First-principles data

crystal  space group  case  experiment  functional  calculated bandgap energy [eV]
BiSbSeTe2  -  2D sheet  -  r2SCAN+D3(BJ)  1.1
Hg  R-3m  -  Hg (solid): band gap 0 eV (a metal, no gap)  DFT-PBE  0.0
TiSi3O8  R3m  +1.12% shear, axes [0001] and [1-100]  -  DFT-PBE  4.3
SiO2  C2  -  SiO2 (phase not stated): band gap 9.0 eV (300 K)  PBE0  8.2
MnGa6  Cmcm  at the lattice parameters of MnAl6  -  AM05  0.0
ordered As2Se1.5S1.5  -  2D sheet, uniaxial ε = +1% along the shortest lattice translation  -  DFT-HSE06  2.9
diamond-cubic Ge  Fd-3m  -  -  DFT-HSE06  0.3
Ge3Bi2Te6  R3m  biaxially strained by +1% in the (0001) plane  unstrained Ge3Bi2Te6 (R-3m): band gap 0.24 eV (0 K, intrinsic conductivity against temperature)  MS2  0.0